Computed values

At the PBEsol level, tetragonal CdGeSe2 (P4/mmm) shows an elastic constant C33 of 146.3 GPa, an elastic constant C44 of 24.89 GPa, a Poisson's ratio (Voigt–Reuss–Hill average) of 0.281, a polycrystalline longitudinal elastic wave velocity v_l of 4.230 km s⁻¹, an aggregate shear-wave velocity V_S of 2.334 km s⁻¹ and a θ_D from the mean sound velocity of 276.9 K.
According to SOGGA, rhombohedral CsI6Rb2Y (R3) has an elastic constant C33 of 8.53 GPa, an elastic constant C44 of 3.89 GPa, a Poisson's ratio (Voigt–Reuss–Hill average) of 0.369, a polycrystalline longitudinal elastic wave velocity v_l of 1.851 km s⁻¹, an aggregate shear-wave velocity V_S of 0.843 km s⁻¹ and a θ_D from the mean sound velocity of 75.96 K.
According to PBEsol, tetragonal ordered Hf0.5Zr1.5Zn (P4mm) has an elastic constant C33 of 122.1 GPa, an elastic constant C44 of 73.49 GPa, a Poisson's ratio (Voigt–Reuss–Hill average) of 0.348, a polycrystalline longitudinal elastic wave velocity v_l of 4.370 km s⁻¹, an aggregate shear-wave velocity V_S of 2.108 km s⁻¹ and a θ_D from the mean sound velocity of 262.0 K.
At the PBEsol level, tetragonal AlCaInSe4 (I-4) shows an elastic constant C33 of 17.61 GPa, an elastic constant C44 of 11.40 GPa, a Poisson's ratio (Voigt–Reuss–Hill average) of 0.312, a polycrystalline longitudinal elastic wave velocity v_l of 2.867 km s⁻¹, an aggregate shear-wave velocity V_S of 1.498 km s⁻¹ and a θ_D from the mean sound velocity of 165.3 K.
At the PBEsol level, tetragonal BIrNi2Zn (P4/mmm) shows an elastic constant C33 of 528.0 GPa, an elastic constant C44 of 62.88 GPa, a Poisson's ratio (Voigt–Reuss–Hill average) of 0.316, a polycrystalline longitudinal elastic wave velocity v_l of 5.494 km s⁻¹, an aggregate shear-wave velocity V_S of 2.851 km s⁻¹ and a θ_D from the mean sound velocity of 420.4 K.
At the PBEsol level, hexagonal FHLa2Se2 (P-6m2) shows an elastic constant C33 of 119.6 GPa, an elastic constant C44 of 51.20 GPa, a Poisson's ratio (Voigt–Reuss–Hill average) of 0.252, a polycrystalline longitudinal elastic wave velocity v_l of 4.823 km s⁻¹, an aggregate shear-wave velocity V_S of 2.776 km s⁻¹ and a θ_D from the mean sound velocity of 339.6 K.
According to PBEsol, monoclinic As2CsPb2Rb (C2/m) (remark: doubtful: it relaxed to a cell whose proportions differ from the given one's by over 8%) has an elastic constant C33 of 33.60 GPa, an elastic constant C44 of 16.29 GPa, a Poisson's ratio (Voigt–Reuss–Hill average) of 0.281, a polycrystalline longitudinal elastic wave velocity v_l of 2.621 km s⁻¹, an aggregate shear-wave velocity V_S of 1.447 km s⁻¹ and a θ_D from the mean sound velocity of 146.3 K.
At the HSE06 level, tetragonal Ge2Ru (I4/mcm) shows an elastic constant C33 of 325.6 GPa, an elastic constant C44 of 85.28 GPa, a maximum zone-centre phonon frequency ω_max of the modelled cell of 293.4 cm⁻¹, a Poisson's ratio (Voigt–Reuss–Hill average) of 0.293, a polycrystalline longitudinal elastic wave velocity v_l of 5.743 km s⁻¹ and an aggregate shear-wave velocity V_S of 3.107 km s⁻¹.
At the r2SCAN level, hexagonal CaO (P63/mmc) shows an elastic constant C33 of 315.9 GPa, an elastic constant C44 of 47.30 GPa, a Poisson's ratio (Voigt–Reuss–Hill average) of 0.253, a polycrystalline longitudinal elastic wave velocity v_l of 7.759 km s⁻¹, an aggregate shear-wave velocity V_S of 4.465 km s⁻¹ and a θ_D from the mean sound velocity of 614.4 K. Experimentally, CaO (rock salt, Fm-3m) has a Poisson's ratio of 0.212 (298 K, Hill average of single-crystal constants, ultrasonic pulse), a longitudinal speed of sound of 8.12 km/s (polycrystal), a transverse speed of sound of 4.739 km/s (273 K, Hill average of single-crystal constants, ultrasonic pulse) and a Debye temperature of 674.9 K (298 K, from elastic constants, Hill average, pulse ultrasonics).
According to PBEsol, hexagonal ordered W0.25Mo0.75C (P-6m2) has an elastic constant C33 of 917.0 GPa, an elastic constant C44 of 286.6 GPa, a Poisson's ratio (Voigt–Reuss–Hill average) of 0.218, a polycrystalline longitudinal elastic wave velocity v_l of 8.341 km s⁻¹, an aggregate shear-wave velocity V_S of 5.008 km s⁻¹ and a θ_D from the mean sound velocity of 760.8 K.
According to PBEsol, tetragonal AsRh2SiSr (I4mm) has an elastic constant C33 of 108.0 GPa, an elastic constant C44 of 71.39 GPa, a Drude ħω_p (rms average over x, y and z) of 3.519 eV, an ω_p (basal plane) of 3.302 eV, a c-axis unscreened plasma energy of 3.917 eV and a direction-averaged ρλ of 17.06 10⁻¹⁶ Ω m².
At the PBEsol level, Ba2IrH5 (I4mm) shows an elastic constant C33 of 73.84 GPa, an elastic constant C44 of 15.24 GPa, a Poisson's ratio (Voigt–Reuss–Hill average) of 0.296, a polycrystalline longitudinal elastic wave velocity v_l of 3.189 km s⁻¹, an aggregate shear-wave velocity V_S of 1.717 km s⁻¹ and a θ_D from the mean sound velocity of 227.8 K.
According to PBEsol, hexagonal Ga3NiSi2Y3 (P-62m) has an elastic constant C33 of 184.6 GPa, an elastic constant C44 of 90.97 GPa, a Poisson's ratio (Voigt–Reuss–Hill average) of 0.250, a polycrystalline longitudinal elastic wave velocity v_l of 5.352 km s⁻¹, an aggregate shear-wave velocity V_S of 3.090 km s⁻¹ and a θ_D from the mean sound velocity of 388.5 K.
According to PBEsol, tetragonal AgBaGa6 (P4/mmm) has an elastic constant C33 of 115.7 GPa, an elastic constant C44 of 36.37 GPa, a Poisson's ratio (Voigt–Reuss–Hill average) of 0.300, a polycrystalline longitudinal elastic wave velocity v_l of 3.861 km s⁻¹, an aggregate shear-wave velocity V_S of 2.065 km s⁻¹ and a θ_D from the mean sound velocity of 251.0 K.
At the PBEsol level, rhombohedral AsB4N2P (R3m) shows an elastic constant C33 of 563.1 GPa, an elastic constant C44 of 142.6 GPa, a Poisson's ratio (Voigt–Reuss–Hill average) of 0.232, an empirical-model Hv of 20.32 GPa, a polycrystalline longitudinal elastic wave velocity v_l of 9.779 km s⁻¹ and an aggregate shear-wave velocity V_S of 5.779 km s⁻¹.
According to LDA, trigonal Bi2SbSc3 (P-3m1) has an elastic constant C33 of 101.1 GPa, an elastic constant C44 of 55.64 GPa, a Poisson's ratio (Voigt–Reuss–Hill average) of 0.287, a polycrystalline longitudinal elastic wave velocity v_l of 3.996 km s⁻¹, an aggregate shear-wave velocity V_S of 2.184 km s⁻¹ and a θ_D from the mean sound velocity of 248.8 K.
According to PBEsol, TiNb3C2N2 (I4/mmm) has an elastic constant C33 of 693.0 GPa, an elastic constant C44 of 157.0 GPa, a Poisson's ratio (Voigt–Reuss–Hill average) of 0.242, a polycrystalline longitudinal elastic wave velocity v_l of 8.822 km s⁻¹, an aggregate shear-wave velocity V_S of 5.144 km s⁻¹ and a θ_D from the mean sound velocity of 776.0 K.
According to rVV10, tetragonal S2V3 (I4/mmm) has an elastic constant C33 of 65.83 GPa, an elastic constant C44 of 15.61 GPa and a Poisson's ratio (Voigt–Reuss–Hill average) of 0.245.
At the PBEsol level, tetragonal MoNb6Zn (I4/mmm) shows an elastic constant C33 of 263.6 GPa, an elastic constant C44 of 38.58 GPa, a Poisson's ratio (Voigt–Reuss–Hill average) of 0.389, a polycrystalline longitudinal elastic wave velocity v_l of 5.256 km s⁻¹, an aggregate shear-wave velocity V_S of 2.237 km s⁻¹ and a θ_D from the mean sound velocity of 293.7 K.
At the HSE06 level, KLi2PS4 (I-42m) shows an elastic constant C33 of 36.25 GPa, an elastic constant C44 of 18.11 GPa, a Poisson's ratio (Voigt–Reuss–Hill average) of 0.258, a polycrystalline longitudinal elastic wave velocity v_l of 5.109 km s⁻¹, an aggregate shear-wave velocity V_S of 2.916 km s⁻¹ and a θ_D from the mean sound velocity of 346.6 K.
According to PBEsol, hcp Sc (P63/mmc) has an elastic constant C33 of 105.9 GPa, an elastic constant C44 of 32.52 GPa, a maximum zone-centre phonon frequency ω_max of the modelled cell of 235.3 cm⁻¹, a Poisson's ratio (Voigt–Reuss–Hill average) of 0.250, a polycrystalline longitudinal elastic wave velocity v_l of 5.721 km s⁻¹ and an aggregate shear-wave velocity V_S of 3.302 km s⁻¹. When it is measured, the C33 is 107 GPa (hcp, 300 K), the C44 is 27.2 GPa (α, close-packed hexagonal, single crystal, 300 K), the Poisson's ratio is 0.269, the longitudinal speed of sound is 5.57 km/s (polycrystal, transducer transit time) and the transverse speed of sound is 3.07 km/s (polycrystal, transducer transit time).
At the HSE06 level, trigonal Bi2SbY3 (P-3m1) shows an elastic constant C33 of 93.77 GPa, an elastic constant C44 of 49.60 GPa, a Poisson's ratio (Voigt–Reuss–Hill average) of 0.246, a polycrystalline longitudinal elastic wave velocity v_l of 3.869 km s⁻¹, an aggregate shear-wave velocity V_S of 2.245 km s⁻¹ and a θ_D from the mean sound velocity of 236.7 K.
At the HSE06 level, trigonal O2SrZn (P3121) shows an elastic constant C33 of 136.3 GPa, an elastic constant C44 of 35.47 GPa, a maximum zone-centre phonon frequency ω_max of the modelled cell of 638.2 cm⁻¹, a Poisson's ratio (Voigt–Reuss–Hill average) of 0.346, a polycrystalline longitudinal elastic wave velocity v_l of 5.384 km s⁻¹ and an aggregate shear-wave velocity V_S of 2.611 km s⁻¹.
According to HSE06, trigonal Au2MgYZn2 (P-3m1) has an elastic constant C33 of 100.8 GPa, an elastic constant C44 of 23.63 GPa, a Poisson's ratio (Voigt–Reuss–Hill average) of 0.342, a polycrystalline longitudinal elastic wave velocity v_l of 3.672 km s⁻¹, an aggregate shear-wave velocity V_S of 1.798 km s⁻¹ and a θ_D from the mean sound velocity of 224.4 K.
At the GFN1-xTB (tight binding) level, Zr2SSe3 (P-3m1) (remark: doubtful: it relaxed to a cell whose proportions differ from the given one's by over 8%) shows an elastic constant C33 of 53.53 GPa, an elastic constant C44 of 6.74 GPa and a Poisson's ratio (Voigt–Reuss–Hill average) of 0.331.
According to PBEsol, tetragonal AlGaSe5 (I-4) has an elastic constant C33 of 95.44 GPa, an elastic constant C44 of 19.84 GPa, a Poisson's ratio (Voigt–Reuss–Hill average) of 0.152, a polycrystalline longitudinal elastic wave velocity v_l of 3.435 km s⁻¹, an aggregate shear-wave velocity V_S of 2.201 km s⁻¹ and a θ_D from the mean sound velocity of 250.4 K.
At the PBEsol level, hexagonal Ir3LaPt2 (P6/mmm) shows an elastic constant C33 of 459.4 GPa, an elastic constant C44 of 111.0 GPa, a Drude ħω_p (rms average over x, y and z) of 4.904 eV, an ω_p (basal plane) of 4.900 eV, a c-axis unscreened plasma energy of 4.911 eV and a direction-averaged ρλ of 9.887 10⁻¹⁶ Ω m².
At the LDA level, hexagonal AuIrO2 (P63/mmc) shows an elastic constant C33 of 358.2 GPa, an elastic constant C44 of 19.87 GPa, a Poisson's ratio (Voigt–Reuss–Hill average) of 0.412, a polycrystalline longitudinal elastic wave velocity v_l of 4.483 km s⁻¹, an aggregate shear-wave velocity V_S of 1.732 km s⁻¹ and a θ_D from the mean sound velocity of 251.0 K.
At the PBEsol level, rhombohedral P4Te3 (R-3m) shows an elastic constant C33 of 84.97 GPa, an elastic constant C44 of 75.00 GPa, a Poisson's ratio (Voigt–Reuss–Hill average) of 0.245, a polycrystalline longitudinal elastic wave velocity v_l of 4.616 km s⁻¹, an aggregate shear-wave velocity V_S of 2.682 km s⁻¹ and a θ_D from the mean sound velocity of 318.5 K.
According to PBEsol, V6Nb (R-3) has an elastic constant C33 of 245.2 GPa, an elastic constant C44 of 54.26 GPa, a Poisson's ratio (Voigt–Reuss–Hill average) of 0.402, a polycrystalline longitudinal elastic wave velocity v_l of 5.941 km s⁻¹, an aggregate shear-wave velocity V_S of 2.410 km s⁻¹ and a θ_D from the mean sound velocity of 340.1 K.
According to LDA, trigonal Al2Cd2S2Se3 (P-3m1) has an elastic constant C33 of 53.75 GPa, an elastic constant C44 of 13.21 GPa and a Poisson's ratio (Voigt–Reuss–Hill average) of 0.292.
At the PBEsol level, HfTiSb (P4/nmm) shows an elastic constant C33 of 219.5 GPa, an elastic constant C44 of 18.31 GPa, a Drude ħω_p (rms average over x, y and z) of 3.513 eV, an ω_p (basal plane) of 3.973 eV, a c-axis unscreened plasma energy of 2.338 eV and a direction-averaged ρλ of 16.83 10⁻¹⁶ Ω m².